Calculated properties

Compound; Symmetry; System; Functional; Remark; Result; observed
Mg1 Zn5; P6̄m2; with the lattice vectors of MgAl₅; PBEsol; -; "density of states within about 0.2 eV of the Fermi level 0.315 states/eV per atom; Drude plasma energy (mean over directions) 8.728 eV; Drude plasma energy (in the basal plane) 7.872 eV; Drude plasma energy (along c) 10.23 eV; resistivity times mean free path, ρλ (mean over directions) 8.819 10⁻¹⁶ Ω m²; resistivity times mean free path, ρλ (in the basal plane) 10.33 10⁻¹⁶ Ω m²"; -
Be1 Mg3 S4; R3̄m; -; r²SCAN; -; volume 16 Å³ per atom; -
BaZrV2O8; P-3m1; -; HSE06; -; volume 17 Å³ per atom; -
Rh4 W1; I4/mmm; -; LAK; -; calculated band gap 0.0 eV; -
HfSnO4; I-4m2; -; M08-SO; -; calculated band gap 7.7 eV; -
Mn2Fe2Ni; I4mm; +1% uniaxial strain along [001], other dimensions held; PBEsol; doubtful; lowest optical phonon at the zone centre (negative if imaginary) 119.0 cm⁻¹; -
chalcopyrite AgGaSe₂; -; under an applied pressure of 3 GPa; WC; -; volume 23 Å³ per atom; AgGaSe2 (I-42d) at ambient pressure: volume 24.42 Å³/atom (diffraction)
Ir1 Na1 Te2; P6₃/mmc; -1.5% biaxial strain parallel to (0001); HSE06; -; "lattice constant a 3.963 Å; lattice constant c 15.01 Å; density 7.649 g/cm³; mean distance to the nearest neighbour 2.822 Å; shortest distance from Na to its first shell of neighbours 3.319 Å; longest distance from Na to its first shell of neighbours 3.319 Å"; -
Br2 Cl1 In1 Sr1; P2₁/m; -1.2% biaxial strain parallel to (001); PBEsol; -; static dielectric constant 12; -
C1 Hf1 Nb1; R3m; -; PBEsol; -; "density 10.60 g/cm³; mean distance to the nearest neighbour 2.195 Å; lattice constant a 3.186 Å; lattice constant c 15.16 Å; mean distance from the Hf site to its 3 nearest neighbours 2.245 Å"; -
S1 Sc3 Se2; Immm; -; r²SCAN; -; density of states within about 0.2 eV of the Fermi level 0.511 states/eV per atom; -
epsilon-Ag₃Sn; -; -; r²SCAN+SOC; -; volume 19 Å³ per atom; volume 18.49 Å³/atom (diffraction)
Br1 Sb1 Zn2; I4̄2d; -; PBEsol; -; "shear modulus (Hill average) 12.17 GPa; Young's modulus (Hill average) 32.68 GPa; elastic constant C11 41.79 GPa; elastic constant C12 32.71 GPa; elastic constant C13 27.74 GPa"; -
Ca2 Ge1 Se4 Sn1; P2/m; -0.75% biaxial strain parallel to (001); LDA; -; calculated band gap 0.8 eV; -
Ag1 O4 Ru1; I4̄; -; N12-SX; -; largest spin moment on one atom 0.684 μB; -
Mn5Pb; Cmmm; -; PBEsol; -; calculated band gap 0.0 eV; -
trigonal BaSi2; P-3m1; -1.2% uniaxial strain along [0001]; WC; -; volume 24 Å³ per atom; unstrained BaSi2 (P-3m1): volume 25.20 Å³/atom (diffraction)
ThCr2Si2-type LaCo2P2; I4/mmm; at 2 GPa; r²SCAN; without LO-TO splitting; highest zone-center phonon 382 cm⁻¹; LaCo2P2 (I4/mmm) at ambient pressure: highest zone-centre phonon 347.6 cm⁻¹ (single crystal, Raman)
Al3 In1 Mg2 Se8; R3̄m; -; r²SCAN; -; "density 4.486 g/cm³; mean distance to the nearest neighbour 2.574 Å; lattice constant a 7.664 Å; lattice constant c 19.12 Å; mean distance from Al to its 6 nearest neighbours 2.584 Å; mean distance from In to its 6 nearest neighbours 2.721 Å"; -
Li1 Te2 V1; P6₃/mmc; -; HSE06; -; "lattice constant a 3.650 Å; lattice constant c 14.61 Å; density 6.172 g/cm³; mean distance to the nearest neighbour 2.737 Å; shortest distance from Te to its first shell of neighbours 2.684 Å; longest distance from Te to its first shell of neighbours 2.898 Å"; -
Sc1 V4 W1; F4̄3m; -; rMS-RPBEl; doubtful: the average over energy may be far from the value at the Fermi level itself, and can even change the other way; density of states within about 0.2 eV of the Fermi level 1.933 states/eV per atom; -
HgZn3SeTe3; Pmm2; +2.25% shear strain between [100] and [010]; HISS+SOC; -; calculated band gap 1.4 eV; -
orthorhombic BeSiN₂; Pna2₁; -0.8% biaxial strain parallel to (001); r²SCAN; -; "longest distance from Be to its first shell of neighbours 1.775 Å; strain normal to the (001) plane 0.231 %"; -
O6 Ru1 Sr1 Te1; P312; -; MACE-MPA-0+D3(BJ) (machine-learned potential); -; bulk modulus 87 GPa; -